Simulation summary

Crystal; Symmetry; System; experiment; Theory; Remark; Result
WMnP; Pnma; -; -; r²SCAN; -; calculated E_gap 0.00 eV
LiCu2VS4; #111; temperature: 300; -; Boltzmann equation in PET-MAD, on a structure that the potential relaxed and DFT didn't; -; "off-diagonal share of the lattice thermal conductivity at room temperature in an MLIP-based BTE calculation 3 %; proportion of heat-carrying phonon scattering due to 4-phonon interactions at room temperature (Peierls-Boltzmann equation, machine-learning force field) 18 %; thermal-conductivity-weighted median phonon mean free path at room temperature from the BTE with a machine-learning interatomic potential 32.4 nm"
SrMgCd2; Fm-3m; -; -; r²SCAN, for the best-conducting or the mean polarisation; -; Epl of the lowest plasmon mode (best-conducting or average polarization) 8.69 eV
LaSi2P6; #36; -; -; HSE; -; calculated lowest direct bandgap 1.44 eV
Ga4Se3S; P3m1; -; -; r²SCAN+D4; -; "crystallographic density Dx 4.75 g/cm³; energy relative to competing phases 14 meV atom⁻¹"
CaGa2; #74; -; -; r²SCAN; -; mean atomic volume 20.9 A^3/atom
Sr3PbO4; #221; -; -; r²SCAN; -; "hole effective mass in the heaviest direction 0.202 m0; vertical energy spacing from the valence band edge to the next band below 2.75 eV"
Pd2ICl3; #1; temperature: 300, bands: hse06, carriers: holes, doping: 19; -; strained cells' levels (r²SCAN, without spin-orbit coupling); -; hole deformation potential 2.2 eV
Sr2ZrO4; Pbca; -; -; r²SCAN; -; "electron DOS mass 1.05 m0; smallest principal value of the conduction-band effective mass tensor 0.48 m0; m*e along the heaviest axis 6.82 m0; splitting between the lowest and next conduction bands at the conduction band minimum 0.07 eV; density of states effective mass of holes mdh 12.00 m0; effective hole mass mh* along the direction of smallest mass 2.19 m0"
HfNI; Pmmn; -; -; r²SCAN+D4; -; exfoliation energy (E_exf) 10.9 meV Å⁻²
TiIrSi; #62; -; -; r²SCAN; -; "transport spin polarisation Pt (negative for minority spin) 0.0 %; smallest principal plasma frequency 2.12 eV; maximum directional plasma frequency ωp,max 2.74 eV; resistivity–mean free path product 17.9 10⁻¹⁶ Ω m²; resistivity × electron MFP, best axis 15.1 10⁻¹⁶ Ω m²; resistivity × electron MFP, worst axis 23.9 10⁻¹⁶ Ω m²"
TaNbSe; P4/nmm; -; -; r²SCAN+D4; -; "resistivity × electron MFP, worst axis 33.6 10⁻¹⁶ Ω m²; average basal-plane plasma frequency ωpl 3.42 eV"
SbI; C2/m; -; -; r²SCAN with independent particles and HSE06's gap; -; spread in the absorption edge across light polarizations 0.55 eV
CdGeP2 chalcopyrite; -; -; -; a calculation of effective masses (r²SCAN on HSE06's structure, without spin-orbit coupling); -; "mean hole effective mass mh* 0.35 m0; electron DOS mass 0.11 m0; smallest principal value of the conduction-band effective mass tensor 0.10 m0; m*e along the heaviest axis 0.12 m0; splitting between the lowest and next conduction bands at the conduction band minimum 0.43 eV; density of states effective mass of holes mdh 0.36 m0"
AcGaO3; #167; -; -; HSE; -; calculated E_gap 4.90 eV
Li2TiS3; Imm2; -; -; r²SCAN+rVV10; -; calculated E_gap 1.16 eV
Li2AgPb; #216; -; -; GGA-PBEsol; -; "ω_log (with SOC) 8.3 meV; clean-limit London penetration depth with spin-orbit coupling 42 nm; coherence length ξ of the defect-free superconductor with spin-orbit interaction 1900 nm; λ × mean-squared phonon energy with spin-orbit interaction 139 meV²"
Pb6(Te2O6)(TeO3)2Br4; C2/m; -; -; r²SCAN+rVV10; -; magnetization M 0.00 μB per atom
Ba3Ti3O6(BO3)2; #189; -; -; r²SCAN; -; ΔHf -3.21 eV/atom
NaBrCl4; #140; -; -; r²SCAN; -; "crystallographic density Dx 2.62 g/cm³; cohesive energy (E_coh) 1.96 eV/atom"
Li3NbO4; #31; -; Li3NbO4 (C2/m): volume 9.48 Å³/atom (300 K, diffraction); r²SCAN; -; mean atomic volume 11.2 A^3/atom
Au3ScCl6; P-31c; -; -; HSE; -; "calculated lowest direct bandgap 2.61 eV; bandgap calculated with spin–orbit coupling (SOC) 2.36 eV"
LiYCSe; C2/m; -; -; r²SCAN+rVV10; -; mean atomic volume 17.5 A^3/atom
As3P; R-3m; -; -; r²SCAN; -; mean atomic volume 27.6 A^3/atom
TiRhH; #123; -; -; r²SCAN; -; calculated E_gap 0.00 eV
Rb2ScInO4; P2/m; -; -; r²SCAN; -; ΔHf -2.31 eV/atom
NaPt3B2; #191; -; -; r²SCAN; -; "spectral width of the hyperbolic region 0.00 eV; CIE 1976 a,b chroma 1; lightness L* 79; a* 0.00; b* 0.00; minimum plasma energy over polarizations 3.78 eV"
KNaSe; #129; -; -; r²SCAN+rVV10; without LO-TO splitting; ω_max(Γ) 215 1/cm
Ba2CuO2F; #166; -; -; r²SCAN; -; calculated Kane energy at the minimum direct band gap 0.05 eV
Li15Cu8Sb6; #166; -; -; r²SCAN; -; "crystallographic density Dx 5.06 g/cm³; cohesive energy (E_coh) 2.81 eV/atom; D(EF) 0.11 per eV per atom"
Ti6RuBi2; P-62m; -; -; r²SCAN; -; "crystallographic density Dx 7.94 g/cm³; cohesive energy (E_coh) 4.57 eV/atom; D(EF) 0.72 per eV per atom"
CdZrO3; #62; -; -; r²SCAN; -; high-frequency dielectric constant 4.88